First-principles data

Q: What does r2SCAN give for Ge3Si5C4 (Pm) (+2.4% biaxial strain in the (100) plane)?
A: The largest Si–ligand distance in the first coordination shell is 2.486 Å and the ε⊥ (normal to the (100) plane) is -2.084 %.

Q: What does PBEsol give for HgTe (I-4m2) (remark: doubtful)?
A: The single-crystal elastic constant C44 is 19.04 GPa, the isotropic Poisson ratio (VRH) is 0.362, the polycrystalline longitudinal elastic wave velocity vl is 2.741 km s⁻¹, the S-wave velocity of the polycrystalline material is 1.276 km s⁻¹ and the Debye temperature from elastic wave velocities is 131.3 K.
Experiment gives HgTe (F-43m) a Poisson's ratio of 0.344 (isotropic average of measured elastic constants) and a longitudinal speed of sound of 2.76 km/s (298 K). Experiment gives HgTe (zincblende, F-43m) a Debye temperature of 143 K (T → 0 limit, from elastic constants, ultrasonic pulse superposition).

Q: What does PBE give for NbN (P63mc)?
A: The density of electronic states g(E) within roughly 0.2 eV on either side of the Fermi level is 0.298 states/eV per atom and the mean carrier speed at the Fermi energy is 3.187 10⁵ m/s.

Task: estimate the r2SCAN result for trigonal AlGa₂N₂As (No. 156).
Answer: density of electronic states g(E) within roughly 0.2 eV on either side of the Fermi level 0.121 states/eV per atom

Task: estimate the LDA result for hexagonal tin ditelluride (No. 186).
Answer: cell volume per atom 30.1 Å3/atom

Q: What does PET-OMAD-S (machine-learned potential) give for MoPt2-type Ni₂V ((100) biaxial strain, ε = -1.5%)?
A: The E_strained − E_unstrained is 6.198 meV/atom and the mean in-plane stress σ∥ (positive = tensile) is -5.881 GPa.

Task: estimate the rev-vdW-DF2 result for 2H-WS2 (P63/mmc).
Answer: theoretical lowest direct bandgap 1.848 eV
In the lab, it shows a smallest direct gap of 2.0 eV (300 K, A exciton transition energy, exciton binding not added).

Task: estimate the PBE result for tetragonal NbSrO₃ (No. 140) (remark: doubtful: it includes the strain energy of another functional's geometry).
Answer: relative energy E_rel (reference: Pm-3m structure) -7.72 meV/atom

Q: What does PBEsol give for InAlSb2 (P3m1) (-1% biaxial strain in the (0001) plane)?
A: The a is 4.427 Å, the cell length c is 22.02 Å, the mass density is 5.138 g/cm^3, the mean nearest-neighbour distance is 2.697 Å, the shortest Al–X distance (X in the first shell) is 2.651 Å and the largest Al–ligand distance in the first coordination shell is 2.692 Å.

Task: estimate the r2SCAN+D3(BJ) result for anatase (titanium dioxide) ((001) biaxial strain, ε = +1%) (remark: without LO-TO splitting).
Answer: top zone-centre optical mode 614 cm⁻¹
As measured, unstrained TiO2 (anatase, I41/amd) has a highest zone-centre phonon of 639 cm⁻¹ (powder, Raman).

Task: estimate the PBEsol result for rhombohedral TiSrY₂O₆ (No. 155).
Answer: mass density 4.686 g/cm^3, mean nearest-neighbour distance 2.021 Å, a 5.807 Å, cell length c 14.90 Å and ⟨dNN⟩ (Sr site, 3-fold coordination) 2.322 Å

Task: estimate the PBEsol result for rhombohedral SnKS₂ (No. 166) (+3% strain applied along the [0001] axis).
Answer: a 3.903 Å, cell length c 22.79 Å, mass density 3.678 g/cm^3, mean nearest-neighbour distance 2.843 Å, shortest K–X distance (X in the first shell) 3.194 Å and largest K–ligand distance in the first coordination shell 3.194 Å
In the lab, unstrained SnKS2 (R-3m) shows a = 3.67, c = 25.61 Å (diffraction).

Task: estimate the PET-OMAD-S (machine-learned potential) result for IrAl (Pm-3m) (on the lattice of NiAl) (remark: without LO-TO splitting).
Answer: top zone-centre optical mode 384 cm⁻¹

Q: What does PBE0 give for trigonal Zn₃CdTe₄ (No. 156) (under uniaxial strain of +1.5% in the [0001] direction, other dimensions fixed)?
A: The theoretical energy gap is 2.23 eV.

Task: estimate the PBEsol result for tetragonal AgW₄ (No. 87).
Answer: density of electronic states g(E) within roughly 0.2 eV on either side of the Fermi level 0.793 states/eV per atom

Task: estimate the PBEsol result for Ti2Mo3Ni (P3m1) (at 2.5 GPa).
Answer: cell volume per atom 14.7 Å3/atom

Q: What does LDA give for a sheet of GaTe (+1.6% biaxial strain in its plane)?
A: The E_vac − E_VBM is 5.41 eV.

Q: What does PBE give for monoclinic Al₄W (No. 8) (+0.5% strain applied along the [001] axis)?
A: The density of electronic states g(E) within roughly 0.4 eV on either side of the Fermi level is 0.279 states/eV per atom.

Task: estimate the PBEsol result for orthorhombic B₂AlSb₃ (No. 44).
Answer: mass density 5.373 g/cm^3, mean nearest-neighbour distance 2.337 Å, a 3.877 Å, lattice constant b 11.77 Å, cell length c 5.609 Å and ⟨dNN⟩ (B site, 4-fold coordination) 2.306 Å

Task: estimate the PET-OMAD-S (machine-learned potential) result for monoclinic TaTiSi₄ (No. 11) ((001) biaxial strain, ε = +1%).
Answer: cell volume per atom 14.4 Å3/atom

Task: estimate the PBE+D3(BJ) result for tetragonal Sn₂Ag₃Cu₃ (No. 99).
Answer: density of electronic states g(E) within roughly 0.2 eV on either side of the Fermi level 0.288 states/eV per atom

Q: What does optB86b-vdW give for Sn3Si5 (Pm)?
A: The formation energy from the elements is 0.12 eV per atom.

Task: estimate the r2SCAN result for trigonal MoZrCN (No. 156) (+3% strain applied along the [0001] axis).
Answer: cell volume per atom 11.7 Å3/atom

Q: What does HSE06@PBE give for cubic rubidium aluminate (No. 227) ((001) biaxial strain, ε = +0.8%)?
A: The theoretical lowest direct bandgap is 5.069 eV.